Calculated properties

According to PBE, Li2WO3(TeO3) [P21/c] has a cell parameter along the b axis of 13.284 angstrom, a unit-cell parameter c of 8.609 angstrom and an angle β between lattice vectors a and c of 125.00 deg.
In experiments on NaGe3P3 (Pmc21), a = 3.628, b = 8.407, c = 10.332 Å (93 K, diffraction, on the paper's own axes). At the r2SCAN level, orthorhombic NaGe3P3 [Pmc21, no. 26] shows a cell parameter along the b axis of 8.398 angstrom and a unit-cell parameter c of 10.441 angstrom.
Experiment gives ZrNi (Cmcm) a = 3.268, b = 9.937, c = 4.101 Å (diffraction, on the paper's own axes). At the PBE level, B33 ZrNi [Cmcm] shows a cell parameter along the b axis of 9.997 angstrom and a unit-cell parameter c of 4.072 angstrom.
According to PBE, TlInP2Se6 [P-1] (remark: it relaxed far from the starting structure) has a cell parameter along the b axis of 8.327 angstrom, a unit-cell parameter c of 12.338 angstrom, an α of 103.58 deg, an angle β between lattice vectors a and c of 94.29 deg and a γ of 107.59 deg.